DFT results

Compound, Symmetry, Functional, Remark, Result, experiment
NiCoMn₂, Fm3̄m, r²SCAN, -, highest magnetic moment on any atom 3.42 Bohr magnetons; saturation magnetisation μ_0M_s 2.20 T; magnitude of the spin polarisation P at the Fermi energy 74 %; FM stabilisation energy against the most favourable competing order 165 meV per magnetic atom, -
Ti₂O₃, Cmcm, r²SCAN+U, -, highest magnetic moment on any atom 0.61 Bohr magnetons; saturation magnetisation μ_0M_s 0.00 T, -
La₂Si, P6̄2m, r²SCAN, -, highest magnetic moment on any atom 0.27 Bohr magnetons; saturation magnetisation μ_0M_s 0.00 T; magnitude of the spin polarisation P at the Fermi energy 0.00 %; FM stabilisation energy against the most favourable competing order -12 meV per magnetic atom, -
Mg₅CuGdSr₅O₁₂, P2₁/m, r²SCAN, the magnetic order is undecided, highest magnetic moment on any atom 6.87 Bohr magnetons; saturation magnetisation μ_0M_s 0.26 T; FM stabilisation energy against the most favourable competing order 0.0 meV per magnetic atom, -
AlPt₆Co₃Nb₂₀, Pm, r²SCAN, -, highest magnetic moment on any atom 1.52 Bohr magnetons; saturation magnetisation μ_0M_s 0.05 T; FM stabilisation energy against the most favourable competing order -11 meV per magnetic atom, -
La₂BC, C2/m, r²SCAN, the magnetic order is undecided, highest magnetic moment on any atom 0.04 Bohr magnetons; saturation magnetisation μ_0M_s 0.04 T; magnitude of the spin polarisation P at the Fermi energy 10 %, -
Co₂Ni₇O₉, Fm3̄m, r²SCAN, -, highest magnetic moment on any atom 2.49 Bohr magnetons; saturation magnetisation μ_0M_s 0.00 T; FM stabilisation energy against the most favourable competing order -158 meV per magnetic atom, -
RuInSr₂O₆, P2₁/c, r²SCAN, -, highest magnetic moment on any atom 1.59 Bohr magnetons; saturation magnetisation μ_0M_s 0.00 T; FM stabilisation energy against the most favourable competing order -15 meV per magnetic atom, -
Mo₂O₃, Ia3̄, r²SCAN+U, -, highest magnetic moment on any atom 1.79 Bohr magnetons; saturation magnetisation μ_0M_s 0.00 T, -
Ba₃AuP₈F₄₈, Fmm2, r²SCAN, the magnetic order is undecided, highest magnetic moment on any atom 0.61 Bohr magnetons; saturation magnetisation μ_0M_s 0.01 T; FM stabilisation energy against the most favourable competing order 0.0 meV per magnetic atom, -
CrNb10VAsTe15, Pm, r²SCAN, the magnetic order is undecided, highest magnetic moment on any atom 3.00 Bohr magnetons; saturation magnetisation μ_0M_s 0.06 T; magnitude of the spin polarisation P at the Fermi energy 6 %; FM stabilisation energy against the most favourable competing order 2 meV per magnetic atom, -
V9Mn8Fe2, R-3m, r²SCAN, -, highest magnetic moment on any atom 2.72 Bohr magnetons; saturation magnetisation μ_0M_s 0.23 T; magnitude of the spin polarisation P at the Fermi energy 3 %, -
ZnCo₂Si, P4/mmm, r²SCAN, -, highest magnetic moment on any atom 0.63 Bohr magnetons; saturation magnetisation μ_0M_s 0.00 T; magnitude of the spin polarisation P at the Fermi energy 0.00 %; FM stabilisation energy against the most favourable competing order -13 meV per magnetic atom, -
Ti₂Cr₂O₇, Pc, r²SCAN+U, -, highest magnetic moment on any atom 2.43 Bohr magnetons; saturation magnetisation μ_0M_s 0.16 T; FM stabilisation energy against the most favourable competing order -21 meV per magnetic atom, -
MoV₃CrScO₉, P3̄, HSE06, -, highest magnetic moment on any atom 2.37 Bohr magnetons; saturation magnetisation μ_0M_s 0.00 T; FM stabilisation energy against the most favourable competing order -85 meV per magnetic atom, -
MoSr₂₄Si₇O₇N, P1, r²SCAN+rVV10, -, highest magnetic moment on any atom 3.10 Bohr magnetons; saturation magnetisation μ_0M_s 0.03 T, -
BaMn4FeGe2Sb, P4mm, r²SCAN, -, highest magnetic moment on any atom 3.64 Bohr magnetons; saturation magnetisation μ_0M_s 0.00 T; magnitude of the spin polarisation P at the Fermi energy 0.00 %; FM stabilisation energy against the most favourable competing order -7 meV per magnetic atom, -
Ni₂Co₃W, P6̄2m, r²SCAN, the magnetic order is undecided, highest magnetic moment on any atom 1.73 Bohr magnetons; saturation magnetisation μ_0M_s 0.87 T; magnitude of the spin polarisation P at the Fermi energy 31 %; FM stabilisation energy against the most favourable competing order 3 meV per magnetic atom, -
Mn7W(PO4)12, P1, r²SCAN, the magnetic order is undecided, highest magnetic moment on any atom 2.46 Bohr magnetons; saturation magnetisation μ_0M_s 0.28 T; magnitude of the spin polarisation P at the Fermi energy 98 %; FM stabilisation energy against the most favourable competing order 2 meV per magnetic atom, -
Pt₂RhNi, P4/mmm, r²SCAN, -, highest magnetic moment on any atom 1.03 Bohr magnetons; saturation magnetisation μ_0M_s 0.58 T; magnitude of the spin polarisation P at the Fermi energy 51 %; FM stabilisation energy against the most favourable competing order 19 meV per magnetic atom, -
Pd₄Li, I4/m, r²SCAN, -, highest magnetic moment on any atom 0.26 Bohr magnetons; saturation magnetisation μ_0M_s 0.16 T; magnitude of the spin polarisation P at the Fermi energy 43 %; FM stabilisation energy against the most favourable competing order 5 meV per magnetic atom, -
Ca6FeCrN6, P-6, r²SCAN, the magnetic order is undecided, highest magnetic moment on any atom 2.59 Bohr magnetons; saturation magnetisation μ_0M_s 0.00 T, -
CuCo₂Fe₉, P4/mmm, r²SCAN, -, highest magnetic moment on any atom 2.96 Bohr magnetons; saturation magnetisation μ_0M_s 2.35 T; magnitude of the spin polarisation P at the Fermi energy 57 %; FM stabilisation energy against the most favourable competing order 7 meV per magnetic atom, -
Au₃CuHf₂, P4/nmm, r²SCAN, the magnetic order is undecided, highest magnetic moment on any atom 0.10 Bohr magnetons; saturation magnetisation μ_0M_s 0.04 T; magnitude of the spin polarisation P at the Fermi energy 22 %, -
CaFe4O7, P-3, r²SCAN+U, -, highest magnetic moment on any atom 3.97 Bohr magnetons; saturation magnetisation μ_0M_s 0.14 T; FM stabilisation energy against the most favourable competing order -157 meV per magnetic atom, "CaFe4O7 (phase not stated): saturation magnetisation 0.129 T (single crystal, stabilized with 3.0 mole-% Gd2O3, from ferromagnetic resonance study)"
spinel Cr₂MnO₄, -, r²SCAN, -, highest magnetic moment on any atom 3.93 Bohr magnetons; saturation magnetisation μ_0M_s 0.31 T; FM stabilisation energy against the most favourable competing order -46 meV per magnetic atom, "saturation moment per atom 0.171 μB (spinel, 4 K)"
CuGeO3, P2/m, r²SCAN+U+rVV10, -, highest magnetic moment on any atom 0.74 Bohr magnetons; saturation magnetisation μ_0M_s 0.00 T; FM stabilisation energy against the most favourable competing order -14 meV per magnetic atom, -
EuLu6ZrMo12O48, P1, r²SCAN, the magnetic order is undecided, highest magnetic moment on any atom 6.47 Bohr magnetons; saturation magnetisation μ_0M_s 0.06 T; FM stabilisation energy against the most favourable competing order 0.0 meV per magnetic atom, -
AlPd₅Fe₃, C2, r²SCAN, -, highest magnetic moment on any atom 3.28 Bohr magnetons; saturation magnetisation μ_0M_s 0.96 T; magnitude of the spin polarisation P at the Fermi energy 37 %; FM stabilisation energy against the most favourable competing order 68 meV per magnetic atom, -
kagome Sn₂Fe₃, -, r²SCAN, -, highest magnetic moment on any atom 2.64 Bohr magnetons; saturation magnetisation μ_0M_s 1.04 T; magnitude of the spin polarisation P at the Fermi energy 23 %; FM stabilisation energy against the most favourable competing order 10 meV per magnetic atom, "ordered moment 2.02 μB (rhombohedral, for Fe, 4.2 K), net moment 1.18 μB/atom (roughly, at 5 K)"
ScGdRb₂O₄, P2/c, HSE06, the magnetic order is undecided, highest magnetic moment on any atom 6.87 Bohr magnetons; saturation magnetisation μ_0M_s 0.00 T; FM stabilisation energy against the most favourable competing order -1 meV per magnetic atom, -
V₇Nb₇NiAsO₃₂, P1, r²SCAN+U, the magnetic order is undecided, highest magnetic moment on any atom 1.67 Bohr magnetons; saturation magnetisation μ_0M_s 0.16 T; FM stabilisation energy against the most favourable competing order -11 meV per magnetic atom, -